First-principles data

| Formula | Symmetry | System | Functional | Remark | Result | observed |
|---|---|---|---|---|---|---|
| rhombohedral Ca2NH | R-3m | - | hybrid DFT (HSE06) | - | average volume per atom 16.0 Å3/atom | Ca2NH (Fd-3m): volume = 16.28 Å³/atom (293 K, diffraction) |
| tetragonal Zn2CdSTe2 | I-4m2 | - | HISS | - | theoretical VBM–CBM gap 2.08 eV | - |
| orthorhombic La5P4As | Immm | - | N12 | doubtful: the gap is so narrow that the bands may be crossed or inverted | theoretical VBM–CBM gap 0.06 eV | - |
| AlNb4C3 MAX phase | - | Mg_Al, with 16.7% magnesium | DFT-PBEsol | - | D(E) averaged from about 0.4 eV below to about 0.4 eV above E_F 0.272 states/eV per atom | - |
| monoclinic Ni8PtCo4 | C2/m | (100)-oriented surface, 3.9 Å slab | HSE12s | doubtful: the cells may be in different spin or electronic states, so their differences needn't come from the stated change | largest on-site spin moment 2.650 μ_B | - |
| HfNb2N | P4/nmm | - | PET-OMat-S (machine-learned potential) | - | ΔE_f -0.85 eV/atom | - |
| rhombohedral Pb2BaC2O6F2 | R-3m | 2D sheet, number of layers: 1 | DFT-PBEsol | - | electron affinity χ 1.31 eV | - |
| KCa2O6I | R3 | - | hybrid DFT (HSE06) | - | theoretical widest DOS gap near the Fermi level E_F 4.520 eV; theoretical energy separation between the highest filled and lowest empty states 4.520 eV | - |
| monoclinic SnAuAgSrS4 | C2 | - | BEEF-vdW | - | electron effective mass 0.43 m_0 | - |
| SrNb6Sn6 | P6/mmm | neutral Sr-on-Sn antisite (site 3 of 3), 26-atom cell | OFR2 | - | D(E) averaged from about 0.4 eV below to about 0.4 eV above E_F 0.568 states/eV per atom | - |
| V3W3Mo2 | Immm | (010) surface, 8.7 Å film | hybrid DFT (HSE06) | - | D(E) averaged from about 0.2 eV below to about 0.2 eV above E_F 0.529 states/eV per atom | - |
| monoclinic ZrHfS2Te2 | C2/m | 2D sheet, N = 3 layers | r2SCAN+SOC | - | D(E) averaged from about 0.2 eV below to about 0.2 eV above E_F 0.118 states/eV per atom | - |
| MgCdHg3S5 | R3m | (11-20) surface, 6.2 Å film | PBEsol+D3 | - | electron affinity χ 3.85 eV | - |
| TiVCl6 | C2/m | Cd substituting for V, 1 in 4 | DFT (r2SCAN) | doubtful: it includes the strain energy of another functional's geometry | substitutional energy 1.63 eV | - |
| monoclinic CaSrO4 | C2/m | (010)-oriented surface, 4.7 Å slab | r2SCAN+D4 | - | electron affinity χ 0.88 eV | - |
| tetragonal Ta2ZrHfSi2 | I4mm | (100)-oriented surface, 3.8 Å slab | DFT-PBEsol | - | surface formation energy 2.60 J/m2 | - |
| tetragonal Ni4Pt5 | I4/mmm | - | DFT-PBEsol | - | transverse elastic wave velocity in the polycrystal 2.323 km s⁻¹; Debye characteristic temperature from elastic data 328.9 K | - |
| tetragonal TiKF2Cl2 | P4/mmm | Ba_K, 1 out of 4 | DFT (r2SCAN) | - | cell length a 3.937 Å; lattice parameter c 8.314 Å; avg. dopant–NN distance (8 neighbors) 3.185 Å; per-atom volume change ΔV/V_0 1.999 % | - |
| B2 VRu | Pm-3m | (110) surface, 8.4 Å film | hybrid DFT (HSE06) | - | D(E) averaged from about 0.2 eV below to about 0.2 eV above E_F 0.638 states/eV per atom | - |
| orthorhombic SnO2 | Pnma | (100)-oriented surface, 9.2 Å slab | r2SCAN+D3(BJ) | - | theoretical VBM–CBM gap 0.86 eV | bulk SnO2 (P42/mnm): band gap = 3.6 eV (300 K, optical) |
| tetragonal PdNi4Ru | P4/mmm | - | PET-OMat-S (machine-learned potential) | - | elastic tensor component C44 124.2 GPa; ν_VRH 0.305; longitudinal sound velocity v_l (polycrystalline) 5.666 km s⁻¹; transverse elastic wave velocity in the polycrystal 2.999 km s⁻¹; Debye characteristic temperature from elastic data 434.9 K | - |
| trigonal MnBaP2S8 | P-3 | (10-10)-oriented surface, 10.0 Å slab | DFT (r2SCAN) | - | largest on-site spin moment 3.528 μ_B | - |
| tetragonal AlCuLaSi2 | I-4m2 | (100)-oriented surface, 6.1 Å slab | hybrid DFT (HSE06) | doubtful: it includes the strain energy of another functional's geometry | surface formation energy 1.14 J/m2 | - |
| cubic SnTi3 | Pm-3n | Cd_Sn, 1 out of 8 | hybrid DFT (HSE06) | - | D(E) averaged from about 0.4 eV below to about 0.4 eV above E_F 1.075 states/eV per atom | - |